Calculated properties

According to PBEsol, hexagonal ordered Na$_{0.5}$Li$_{0.5}$Se in P6$_3$/mmc has a cell volume per atom of 22.3 A^3/atom.
According to PBEsol, PbSiBi2 in R3m has a unit-cell edge length a of 4.888 angstrom, a unit-cell edge length c of 19.60 angstrom, a mass density of 8.022 g/cm^3 and an average distance from each atom to its closest neighbor of 2.866 angstrom.
At the rev-vdW-DF2 level, GeSe2 in P-3m1 shows a cell volume per atom of 22.9 A^3/atom.
According to PBE, monoclinic CdMg$_3$O$_8$Zn$_4$ in Pm (+1.5% biaxial strain in the (001) plane) has a longest Mg bond length in the first coordination shell of 2.039 angstrom and a lattice strain Δd/d$_0$ of the (001) planes of -1.606 %.
According to HSE06@PBE, willemite-II N$_4$Si$_3$ (+2.4% uniaxial strain along [001], other dimensions held) has a theoretical E$_g$ (direct) of 5.619 eV. In experiments on unstrained N4Si3 (Fd-3m), the band gap is 5.05 eV.
According to WC, tetragonal CoMnNi$_3$Pt$_3$ in P$\bar{4}$m2 (-2.25% biaxial strain in the (001) plane, other dimensions held) has a magnetic moment per atom of 0.00 μB/atom.
According to PBEsol, cubic LiMgSn in F$\bar{4}$3m (+2% uniaxial strain along [111]) has an electronic density of states near the Fermi level (within about 0.2 eV) of 0.433 states/eV per atom, an average Fermi velocity of 8.250 10⁵ m/s and a strain-induced change in total energy of 0.957 meV atom⁻¹.
According to HSE06@PBE, rhombohedral Ca$_3$O$_6$W in R$\bar{3}$ (+1% biaxial strain in the (0001) plane) has a theoretical electronic band gap of 5.18 eV. In the lab, unstrained Ca3O6W (P21/c) shows a band gap of 3.6 eV (powder, diffuse reflectance).
According to PET-MAD-S 1.6 (machine-learned potential), lonsdaleite (C) in P63/mmc has a shear modulus (VRH average) of 493.4 GPa, a VRH Young's modulus of 1050 GPa, a C$_{11}$ of 1103 GPa, a C$_{12}$ of 83.82 GPa, a C$_{13}$ of 12.26 GPa and a C$_{33}$ of 1187 GPa. Experiment gives C (diamond, Fd-3m) a shear modulus of 534.3 GPa (Brillouin scattering) and a Young's modulus of 1143 GPa.
At the PBE level, tetragonal Al$_2$NiRu in P4/mmm (+1.6% uniaxial strain along [001]) shows a mean lateral strain ε$_{lat}$ of -0.442 %.
According to GW (G0W0 from LDA), macedonite (O$_3$PbTi) (+1% biaxial strain in the (001) plane) has a theoretical E$_g$ (direct) of 3.494 eV.
According to GW (G0W0 from LDA), fluorite HfO$_2$ has a theoretical E$_g$ (direct) of 5.713 eV. Experimentally, HfO2 (phase not stated) has a smallest direct gap of 5.9 eV.
At the PBEsol level, orthorhombic CoFe$_4$ in Fmmm shows a DOS spin polarization near E$_F$ of 8.09 % and a largest atomic spin magnetic moment of 2.388 μB.
According to PBE, orthorhombic Co$_2$Hf$_3$Si$_3$ in Cmcm has a cell volume per atom of 15.2 A^3/atom.
At the HSE06 level, rhombohedral ordered ZnS$_{0.6}$Te$_{0.4}$ in R3m shows a theoretical electronic band gap of 1.18 eV.
At the SCAN level, hcp Re in P63/mmc shows an electronic density of states near the Fermi level (within about 0.2 eV) of 0.794 states/eV per atom and an average Fermi velocity of 5.714 10⁵ m/s.
According to PBE, a nanosheet of SeTeV (+2% uniaxial strain along a shortest lattice vector) has a theoretical electronic band gap of 0.24 eV.
At the optB88-vdW level, tetragonal IrNb in P4/mmm shows a cell volume per atom of 16.2 A^3/atom. Experiment gives it a volume of 15.65 Å³/atom (diffraction).
At the TPSS level, rock-salt GeC in Fm-3m shows an electronic density of states near the Fermi level (within about 0.2 eV) of 0.392 states/eV per atom and an average Fermi velocity of 6.976 10⁵ m/s.
At the MACE-MPA-0+D3(BJ) (machine-learned potential) level, orthorhombic O$_7$Sc$_3$Ta in C222$_1$ shows a wavenumber of the lowest-lying optical phonon at the Brillouin zone centre (negative if imaginary) of -60.78 cm⁻¹.
According to non-SCC DFTB (tight binding), hexagonal CSi in P6$_3$/mmc has a relative energy vs. the R3m polymorph of 1117 meV atom⁻¹.
According to PBE+D3(BJ), Al3InP4 in P-43m has a wavenumber of the lowest-lying optical phonon at the Brillouin zone centre (negative if imaginary) of 90.49 cm⁻¹.
According to PBEsol, monoclinic Al$_3$BN$_6$Sc$_2$ in Cm (remark: without LO-TO splitting) has a highest phonon wavenumber at q = 0 (without LO–TO splitting) of 962 cm⁻¹.
At the PBEsol level, cubic CoNi$_3$Si$_8$ in Pm$\bar{3}$m (+1.5% biaxial strain in the (001) plane) shows a strain-induced change in total energy of 4.135 meV atom⁻¹ and a direction-averaged in-plane stress σ$_{ip}$ (positive for tension) of 3.434 GPa.